First-principles data

PET-OMat-S (machine-learned potential) run on As1 Li2 Rb1 (R3m, rhombohedral) (remark: without LO-TO splitting) finished: highest zone-center phonon frequency = 421 cm⁻¹
PBEsol run on PdCoO2 delafossite, (10-10) biaxial strain, ε = +0.8% (remark: without LO-TO splitting) finished: highest zone-center phonon frequency = 669 cm⁻¹ [measured: unstrained PdCoO2 (delafossite, R-3m): highest zone-centre phonon 730 cm⁻¹ (single crystal)]
PBEsol run on Cu1 La1 P2 (I-4m2, tetragonal) (remark: without LO-TO splitting) finished: highest zone-center phonon frequency = 427 cm⁻¹
PBEsol run on 15R-SiC (R3m, rhombohedral), (11-20) biaxial strain, ε = +0.8% (remark: without LO-TO splitting) finished: highest zone-center phonon frequency = 907 cm⁻¹ [measured: unstrained SiC (15R, R3m): highest zone-centre phonon 965 cm⁻¹ (Raman)]